Simulation summary

BEEF-vdW gives B33 ZrNi [#63] a V/N of 17.0 Å³/atom. As measured, it has a volume of 16.65 Å³/atom (diffraction).
PBE0 gives Ni2Si [Pnma] a unit cell dimension a of 5.100 Å, a lattice parameter b of 3.634 Å and a c-axis lattice parameter of 6.919 Å. As measured, Ni2Si (Pnma) has a = 5.007 Å (powder XRD at room temperature, on the paper's own axes).
r2SCAN+D3 predicts that C [#227] (remark: without LO-TO splitting) has a highest-frequency Γ mode without LO–TO splitting of 1332 cm^-1. Experimentally, it has a highest zone-centre phonon of 1332 cm⁻¹ (diamond, single crystal, T2g, Raman).
rVV10 gives CdI2-type SnSe2 a V/N of 27.1 Å³/atom. In experiments on it, the volume is 25.73 Å³/atom (diffraction).
r²SCAN gives K4Si23 clathrate a longitudinal elastic wave velocity of 8.06 km/s, a shear sound velocity of 4.89 km/s and a TD of 591 K. Experiment gives it a Debye temperature of 577 K (type-I clathrate).
MACE-MPA-0 (a learned potential that was trained on PBE), at its own relaxed structure and not DFT's predicts that Pd2Al [#62] has a V/N of 14.8 Å³/atom.
GGA-PBEsol gives orthorhombic perovskite CaZrO3 a bulk modulus of 160 GPa. In the lab, it shows a bulk modulus of 154 GPa.
r²SCAN predicts that monoclinic WO2 has a formation energy of -2.07 eV per atom. When it is measured, the formation enthalpy is -1.97 eV/atom (298 K).
optB86b-vdW predicts that Ca12Al14O33 [#82] (remark: without LO-TO splitting) has a highest-frequency Γ mode without LO–TO splitting of 911 cm^-1.
r2SCAN+D3 predicts that zinc blende CuI (remark: of the electrons alone, at long wavelengths) has an index of refraction of 2.40 and a birefringence of 0.000. Measurements on it find a refractive index of 2.345 (marshite, at 589 nm).
rVV10 gives scacchite (MnCl2) [R-3m] a formation energy of -1.23 eV per atom. Experiment gives MnCl2 (R-3m) a formation enthalpy of -482.3 kJ/mol (298 K).
HSEsol predicts that rhodochrosite (MnCO3) has an isotropic shear modulus of 49.1 GPa, an aggregate Young's modulus of 129 GPa, an isotropic transverse contraction ratio of 0.315, a stiffness matrix element C11 of 228 GPa, a stiffness matrix element C12 of 98.7 GPa and a stiffness matrix element C13 of 78.6 GPa. Experiment gives it a C11 of 224 GPa (Brillouin scattering), a C12 of 93 GPa (Brillouin scattering) and a C13 of 76 GPa (Brillouin scattering).
GGA-PBEsol predicts that CsNbB2O6 [#31] has a V/N of 14.7 Å³/atom. In the lab, CsNbB2O6 (Pmn21) shows a volume of 14.58 Å³/atom (diffraction).
r2SCAN+D4 gives Pb5Ge3O11 [#143] a V/N of 17.0 Å³/atom. Experimentally, it has a volume of 16.95 Å³/atom (298 K, diffraction).
BEEF-vdW gives C14 HfMn2 [P63/mmc] a spin contribution to the Hf magnetic moment of 0.06 Bohr magnetons and a spin contribution to the Mn magnetic moment of 1.62 Bohr magnetons.
r2SCAN+rVV10 gives monoclinic KClO3 [#11] an energy required to separate the solid into free neutral atoms of 3.03 eV per atom.
DFT-LDA predicts that CaTa2O6 [Pnma] has an εs of 34.1. Experimentally, CaTa2O6 (phase not stated) has a static permittivity of 21.2 (ceramic, sintered at 1600 C).
G₀W₀@PBE predicts that spinel Er2CdS4 (single point on the r2SCAN geometry) (remark: 4f levels left out) has a calculated band-gap energy of 2.42 eV. As measured, it has a band gap of 1.8 eV (spinel).
r2SCAN+D4 gives Sc2Al [#194] a formation energy of -0.38 eV per atom.
AM05 predicts that rutile GeO2 [P42/mnm] has an isotropic shear modulus of 133 GPa, an aggregate Young's modulus of 332 GPa, an isotropic transverse contraction ratio of 0.252, a stiffness matrix element C11 of 286 GPa, a stiffness matrix element C12 of 160 GPa and a stiffness matrix element C13 of 165 GPa. Experiment gives GeO2 (P42/mnm) a shear modulus of 150.8 GPa (rutile structure, 298 K, isotropic average), a Young's modulus of 378 GPa (tetragonal, isotropic average), a Poisson's ratio of 0.26 (tetragonal, isotropic average), a C11 of 337.2 GPa (single crystal, ultrasonics), a C12 of 188.2 GPa (single crystal, ultrasonics) and a C13 of 187.4 GPa (single crystal, ultrasonics).
vdW-DF3-opt2 predicts that D03-ordered Fe3Al has a unit cell dimension a of 5.693 Å. When it is measured, a = 5.792 Å (BiF3 type (D03)).
rev-vdW-DF2 predicts that rock salt PbSe has a long-wavelength transverse optical (TO) phonon frequency of 48.0 cm^-1. When it is measured, the zone-centre TO phonon is 44 cm⁻¹ (NaCl type, 77 K).
optB88-vdW predicts that B31 RhGe has a unit cell dimension a of 5.693 Å, a lattice parameter b of 3.404 Å and a c-axis lattice parameter of 6.432 Å. In the lab, it shows a = 5.704, b = 3.215, c = 6.504 Å (orthorhombic MnP-type, Pnma setting, single crystal X-ray diffraction, on the paper's own axes).
BEEF-vdW gives TaV2 Laves phase [#227] an isotropic shear modulus of 36.9 GPa, an aggregate Young's modulus of 104 GPa, an isotropic transverse contraction ratio of 0.412, a stiffness matrix element C11 of 260 GPa, a stiffness matrix element C12 of 167 GPa and a stiffness matrix element C13 of 167 GPa. Experiment gives it a shear modulus of 47.8 GPa (10 K, resonant ultrasound spectroscopy) and a Poisson's ratio of 0.375 (300 K, resonant ultrasound spectroscopy). Experiment gives TaV2 (alloy, Im-3m) a Young's modulus of 143.8 GPa (295 K, resonant ultrasound spectroscopy).
GGA-PBEsol gives MgGa2S4 [C2/c] a high-frequency relative permittivity of 5.85.
DFT-LDA predicts that WTe2 [#31] (remark: the same as without the splitting, since it is a metal in LDA) has a maximum phonon frequency at Γ with the non-analytical term correction of 239 cm^-1.
BEEF-vdW predicts that Rb4Ge(P2Se6)2 [#29] has a V/N of 33.8 Å³/atom. Measurements on it find a volume of 30.18 Å³/atom (293 K, diffraction).
RPBE predicts that scheelite CaWO4 has a maximum phonon frequency at Γ with the non-analytical term correction of 883 cm^-1.
BEEF-vdW gives Tl4Nb2S11 [#2] a unit cell dimension a of 8.375 Å, a lattice parameter b of 9.214 Å, a c-axis lattice parameter of 13.645 Å, an angle between the b and c axes of 71.58 degrees, a ∠(a, c) of 88.78 degrees and an angle between the a and b axes of 84.84 degrees.
MS2 gives cyanospinel K2Zn(CN)4 a bulk modulus of 18 GPa.
PBEsol-1/2 predicts that Na2Te [#225] (structure relaxed with r2SCAN+rVV10) has a calculated band-gap energy of 3.80 eV.
r2SCANh predicts that cubic Ag2MoO4 has a calculated band-gap energy of 3.33 eV. When it is measured, the optical gap is 3.38 eV (the highest of five samples, the lowest being 3.30 eV, at an unstated temperature, by diffuse reflectance, on a powder).